DFT results

Task: estimate the r2SCAN+D3(BJ) result for triclinic C16H22O8 (space group P-1, no. 2) (at a pressure of 2 GPa).
Answer: lattice constant c 8.860 angstrom, density 1.525 g/cm^3, mean NN distance 1.141 angstrom, shortest O–neighbor distance in the first coordination shell 1.210 angstrom, maximum first-shell bond length around oxygen 1.455 angstrom and relative volume change -10.17 %
In experiments on C16H22O8 (P-1), a = 7.752, b = 9.354, c = 6.814 Å (293 K, X-ray diffraction, on the paper's own axes).

Task: estimate the DFT-PBEsol result for orthorhombic CuNiCoW (space group Pmmm, no. 47).
Answer: density of states N(E) averaged over approximately E_F ± 0.2 eV 1.639 states/eV per atom, average band velocity magnitude at E_F 2.093 10⁵ m/s, G_Hill 45.98 GPa, aggregate Young's modulus Y (VRH) 130.2 GPa, polycrystalline Poisson's ratio ν (Hill average) 0.415 and polycrystalline longitudinal sound velocity 4.972 km s⁻¹

Q: What does DFT-r2SCAN give for SrZrN2 (space group I-42d) (at 4.5 GPa)?
A: The harmonic average of the effective mass of holes over crystal directions is 1.029 m_e.

Q: What does DFT-PBEsol give for Cd2Zn2SeTe3 (space group Amm2)?
A: The average volume per atom is 29.5 Å³ per atom.

Q: What does DFT-PBEsol give for tetragonal SnRh2Np2 (space group P4/mbm, no. 127) (+2% uniaxial deformation along [001])?
A: The average volume per atom is 19.8 Å³ per atom.

Task: estimate the SevenNet-l3i5 (machine-learned potential) result for hexagonal Nb2Ca4O9 (space group P63/m, no. 176).
Answer: average volume per atom 14.4 Å³ per atom

Q: What does DFT-r2SCAN give for monoclinic Sn4Ca2Se3S3 (space group P2/m, no. 10)?
A: The average volume per atom is 25.9 Å³ per atom.

Q: What does OFR2 give for orthorhombic CrZrTi (space group Imma, no. 74) (remark: doubtful: it includes the strain energy of another functional's geometry)?
A: The formation energy is 0.10 eV/atom.